We ran LDA on Pb3Nb2O8 (R-3m) (remark: doubtful: it includes the strain energy of another functional's geometry) and found that its ΔH_f is -2.12 eV per atom.

When Y2Ni4In3 (P-3m1) is calculated with r²SCAN+rVV10 (remark: doubtful: it includes the strain energy of another functional's geometry), the ΔH_f is -0.36 eV per atom.

We ran GAM on K2CuAgHf2Te6 (Amm2) (remark: doubtful: it includes the strain energy of another functional's geometry) and found that its ΔH_f is -0.39 eV per atom.

We ran SOGGA on Mo3Ru3AgAl (Pmm2) and found that its ΔH_f is 0.18 eV per atom.

We ran rev-vdW-DF2 on HfZrTiSe6 (Cm) and found that its ΔH_f is -1.28 eV per atom.

When Ga2B2As3Sb (P3m1) is calculated with PBEsol, the ΔH_f is 0.18 eV per atom.

We ran MACE-MPA-0 (machine-learned potential) on FeCu (P4/mmm) and found that its ΔH_f is 0.15 eV per atom. Experimentally, FeCu (alloy, Fm-3m) has a formation enthalpy of 25.99 kJ/mol (DSC heat of decomposition into Fe and Cu).

When CsNa2CdF5 (Immm) is calculated with LDA, the ΔH_f is -2.65 eV per atom.